First-principles data

Q: What does DD-RSH-CAM give for trigonal CaMg<sub>5</sub>As<sub>4</sub> (space group P-3m1)?
A: The computed widest gap near the Fermi level is 1.628 eV and the computed gap between filled and empty levels is 1.628 eV.

Q: What does HSE06 give for monoclinic Rb<sub>2</sub>ZrCl<sub>2</sub>I<sub>4</sub> (space group C2/m)?
A: The computed widest gap near the Fermi level is 2.933 eV and the computed gap between filled and empty levels is 2.933 eV.

Task: estimate the HSE06 result for triclinic Co<sub>2</sub>B<sub>2</sub>O<sub>5</sub> (cobalt pyroborate) (space group P-1).
Answer: computed widest gap near the Fermi level 4.458 eV, computed gap between filled and empty levels 4.458 eV and largest spin moment on one atom 2.706 μB

Task: estimate the DD-r2SCANH result for ordered chalcopyrite zinc tin phosphide.
Answer: computed widest gap near the Fermi level 1.648 eV and computed gap between filled and empty levels 1.648 eV
In the lab, it shows a band gap of 1.45 eV (chalcopyrite, 300 K, direct, undoped).

Task: estimate the HSE06 result for Bi<sub>Pb</sub> in cubic Pb<sub>2</sub>AlNbO<sub>6</sub> (space group Fm-3m) (substituted fraction x = 1/8).
Answer: computed widest gap near the Fermi level 2.200 eV, computed gap between filled and empty levels 1.074 eV, net spin moment of the cell 1 μB and largest spin moment on one atom 0.481 μB

Task: estimate the DD-RSH-CAM result for neutral V<sub>Cl</sub> in monoclinic SrBiO<sub>2</sub>Cl (space group P2<sub>1</sub>/m) (supercell size: 30 atoms).
Answer: computed widest gap near the Fermi level 3.556 eV, computed gap between filled and empty levels 1.449 eV, net spin moment of the cell 1 μB and largest spin moment on one atom 0.037 μB
As measured, undoped SrBiO2Cl (Cmcm) has a band gap of 3.5 eV (powder).

Task: estimate the LDA result for neutral V<sub>Cl</sub> in rhombohedral TlO<sub>3</sub>Cl (space group R3m) (supercell size: 35 atoms) (remark: doubtful: the cell's symmetry or starting geometry may have kept it from a lower structure).
Answer: computed widest gap near the Fermi level 1.390 eV and computed gap between filled and empty levels 0.614 eV

Q: What does r2SCAN0 give for neutral Br<sub>Hg</sub> in tetragonal Ag<sub>2</sub>HgBr<sub>4</sub> (silver tetrabromomercurate) (space group I-42m) (supercell size: 35 atoms)?
A: The computed widest gap near the Fermi level is 2.339 eV, the computed gap between filled and empty levels is 0.916 eV, the net spin moment of the cell is 1 μB and the largest spin moment on one atom is 0.110 μB.

Task: estimate the HSE12s result for tetragonal GeS<sub>2</sub> (germanium(IV) sulfide) (space group I-42d).
Answer: computed widest gap near the Fermi level 3.796 eV and computed gap between filled and empty levels 3.796 eV
In the lab, GeS2 (phase not stated) shows a band gap of 3.4 eV.

Q: What does r2SCAN0 give for Au<sub>Si</sub> in tetragonal silicon disulfide (space group I-42d) (substituted fraction x = 1/8)?
A: The computed widest gap near the Fermi level is 2.567 eV, the computed gap between filled and empty levels is 0.000 eV, the net spin moment of the cell is 1 μB and the largest spin moment on one atom is 0.129 μB.

Task: estimate the r2SCAN+D3(BJ)-ATM result for Sb<sub>S</sub> (site 1 of 2) in orthorhombic SrGa<sub>2</sub>S<sub>4</sub> (strontium thiogallate) (space group Cccm) (substituted fraction x = 1/32).
Answer: computed widest gap near the Fermi level 1.504 eV and computed gap between filled and empty levels 0.866 eV
When undoped SrGa2S4 (orthorhombic, Fddd) is measured, the band gap is 4.4 eV.

Task: estimate the ωB97X result for monoclinic Tl<sub>3</sub>SCl (space group C2/m).
Answer: computed widest gap near the Fermi level 4.524 eV and computed gap between filled and empty levels 4.524 eV

Task: estimate the r2SCAN result for neutral V<sub>Te</sub> (next to 1 Cd, 1 Hg and 2 Mg) in monoclinic Mg<sub>2</sub>Cd<sub>2</sub>HgTe<sub>5</sub> (space group C2) (supercell size: 30 atoms).
Answer: computed widest gap near the Fermi level 1.787 eV and computed gap between filled and empty levels 1.787 eV

Task: estimate the LDA result for triclinic InSn<sub>5</sub>O<sub>3</sub>F<sub>3</sub>Br<sub>3</sub> (space group P1) (two dopants in close proximity).
Answer: computed widest gap near the Fermi level 1.565 eV and computed gap between filled and empty levels 1.565 eV

Task: estimate the HSE06 result for monoclinic YBiO<sub>3</sub> (space group C2/c).
Answer: computed widest gap near the Fermi level 4.321 eV and computed gap between filled and empty levels 4.321 eV
When YBiO3 (defective fluorite-type cubic, Fm-3m) is measured, the smallest direct gap is 3.6 eV (film, spectroscopic ellipsometry and optical transmission).

Task: estimate the r2SCAN+rVV10 result for YSc3In2N6 (space group P-3m1).
Answer: computed widest gap near the Fermi level 1.273 eV and computed gap between filled and empty levels 1.273 eV